First-principles data

- Ba6IrAg3 [P21/c, #14]: r²SCAN ρλ product along the least favorable axis 77.8 ×10⁻¹⁶ Ω m²
- Li2PbTcCl8 [P-1]: r²SCAN+rVV10 spacing between the uppermost valence band and the next one of like spin 0.05 eV
- BTe [R-3m]: r²SCAN+rVV10 2p orbital population per B atom (occupied states) 2.5, 5s orbital population per Te atom (occupied states) 1.6, Te 5s-band center vs. VBM (occupied states) -11.60 eV, 5p orbital population per Te atom (occupied states) 3.8, Te 5p-band center vs. VBM (occupied states) -3.60 eV
- niobium oxytrifluoride [P-1, #2]: r²SCAN + SOC VB spin splitting 0.00 meV, linear spin-splitting coefficient for holes 0.00 eV Å, conduction-band spin splitting 0.00 meV, spin-splitting coefficient αCB 0.00 eV Å
- ScIr2 [P63/mmc, #194]: r²SCAN computed electronic band gap Eg with SOC included 0.00 eV; vs experiment: ScIr2 (Fd-3m): band gap 0 eV (a metal, no gap)
- CoRh2Pt3 [P21/m, #11]: r²SCAN 3d orbital population per Co atom (occupied states) 7.5, centre of gravity of the occupied Co 3d states with respect to the Fermi energy -2.87 eV, 4d orbital population per Rh atom (occupied states) 8.2, centre of gravity of the occupied Rh 4d states with respect to the Fermi energy -2.82 eV, 5d orbital population per Pt atom (occupied states) 8.9, centre of gravity of the occupied Pt 5d states with respect to the Fermi energy -3.69 eV
- BaPd3AsP [Cmcm, #63]: r²SCAN unsigned quadrupole coupling constant (QCC) of As 132 MHz, highest ν_NQR(As) 69.2 MHz, principal component of the electric field gradient at the phosphorus site -4.23 ×10²¹ V/m², asymmetry parameter of the electric field gradient at P 0.70
- Ba2Ag3InAl4 [P-4m2]: r²SCAN C11 98.7 GPa, C12 21.1 GPa, C13 44.5 GPa, C33 75.9 GPa, C44 35.9 GPa, C66 18.1 GPa
- Sc2Pd [Pnma, #62]: r²SCAN reflectance (λ = 450 nm) 40 %, reflectance (λ = 550 nm) 47 %, reflectance (λ = 633 nm) 53 %, reflectance (λ = 650 nm) 54 %
- Pt2NiGa [P4/mmm, #123]: r²SCAN platinum site moment 0.14 μ_B, nickel site moment 0.72 μ_B
- Cs2Pu(PO4)2 [P-3m1, #164]: r²SCAN+U 3p orbital population per P atom (occupied states) 1.0, P 3p-band center vs. VBM (occupied states) -4.86 eV, 2p orbital population per O atom (occupied states) 5.0, O 2p-band center vs. VBM (occupied states) -2.53 eV
- alpha-VTeO4 [P21/c]: r²SCAN+U+rVV10 asymptotic Curie temperature 17 K
- HfRuZn11 [C2/m, #12]: r²SCAN plasma energy 3.84 eV, vF,rms 4.77 ×10⁵ m/s, resistivity–mean free path product (ρλ) 17.0 ×10⁻¹⁶ Ω m², plasma frequency along the direction where it is lowest 3.50 eV, plasma frequency along the direction where it is highest 4.31 eV, resistivity–mean free path product along the best axis 13.6 ×10⁻¹⁶ Ω m²
- Sc3Ni7Ga2 [R-3m, #166]: r²SCAN reflectance (λ = 450 nm) 52 %, reflectance (λ = 550 nm) 55 %, reflectance (λ = 633 nm) 61 %, reflectance (λ = 650 nm) 63 %
- Ca3Ag2Zn [Cmmm, #65]: r²SCAN reflectance (λ = 450 nm) 48 %, reflectance (λ = 550 nm) 51 %, reflectance (λ = 633 nm) 57 %, reflectance (λ = 650 nm) 59 %
- Na4In3GaS8 [R-3m, #166]: r²SCAN computed energy band gap 1.9 eV
- C5H12N2O [C2/c]: r²SCAN+rVV10 avg. Bader vol. (C) 7.7 Å3, avg. Bader vol. (H) 6.0 Å3, avg. Bader vol. (O) 16.5 Å3, avg. Bader vol. (N) 11.1 Å3
- Ca3Pt3Al8 [C2/m, #12]: r²SCAN plasma energy 3.52 eV, vF,rms 5.68 ×10⁵ m/s, resistivity–mean free path product (ρλ) 24.5 ×10⁻¹⁶ Ω m², plasma frequency along the direction where it is lowest 2.23 eV, plasma frequency along the direction where it is highest 4.72 eV, resistivity–mean free path product along the best axis 13.7 ×10⁻¹⁶ Ω m²
- NdNi4B [P6/mmm, #191]: r²SCAN average volume per atom 13 Å3/atom; vs experiment: volume 12.74 Å³/atom (diffraction)
- kolbeckite (ScPO4·2H2O): r²SCAN linear pressure coefficient of Eg 53.2 meV/GPa, computed bandgap volume deformation potential αV -3.06 eV, computed logarithmic volume derivative of the minimum direct bandgap -3.06 eV, bulk modulus 57.5 GPa
- Ti5H6 [Immm]: r²SCAN reflectance (λ = 450 nm) 49 %, reflectance (λ = 550 nm) 49 %, reflectance (λ = 633 nm) 51 %, reflectance (λ = 650 nm) 51 %
- Ba6InGe2 [Immm]: r²SCAN formation energy -0.5 eV/atom
- Hf2MoCo [P4/mmm, #123]: r²SCAN Hf-5d N(EF) per eV per Hf atom 0.43, Mo-4d N(EF) per eV per Mo atom 1.25, Co-3d N(EF) per eV per Co atom 0.49
- Mn4CrF10 [R-3m, #166]: r²SCAN+U mean atoms-in-molecules (AIM) charge on Mn 1.67 e, mean atoms-in-molecules (AIM) charge on Cr 1.64 e, mean atoms-in-molecules (AIM) charge on F -0.83 e
- NaBi(CO3)2 [C2/c, #15]: r²SCAN average volume per atom 12 Å3/atom
- K2Cr(CO3)(PO4) [P21/m, #11]: r²SCAN+U computed energy band gap 3.2 eV
- La6Co2Ga [Immm]: r²SCAN La-5d N(EF) per eV per La atom 0.80, La-4f N(EF) per eV per La atom 0.086, Co-3d N(EF) per eV per Co atom 0.57, Ga-4s N(EF) per eV per Ga atom 0.039, Ga-4p N(EF) per eV per Ga atom 0.62
- Rb3Cd2MnF9 [P-3m1, #164]: r²SCAN+U Mn–F nearest-neighbor distance 2.11 Å, Cd–F nearest-neighbor distance 2.21 Å, Rb–F nearest-neighbor distance 3.07 Å
- MgCd2O3 [Cc]: HSE computed energy band gap 2.0 eV
- Mg2Zr2NiPtZn2 [P-4m2]: r²SCAN avg. Bader vol. (Mg) 5.6 Å3, avg. Bader vol. (Zr) 14.9 Å3, avg. Bader vol. (Ni) 22.9 Å3, avg. Bader vol. (Pt) 29.2 Å3, avg. Bader vol. (Zn) 19.9 Å3
- Cu2MgO4 [Fd-3m, #227]: HSE computed direct gap Eg^dir 2.47 eV
- Bi2FeGaO6 [P1, #1]: r²SCAN+U C11 133 GPa, C12 57.6 GPa, C13 72.6 GPa, C22 141 GPa, C23 61.2 GPa, C33 139 GPa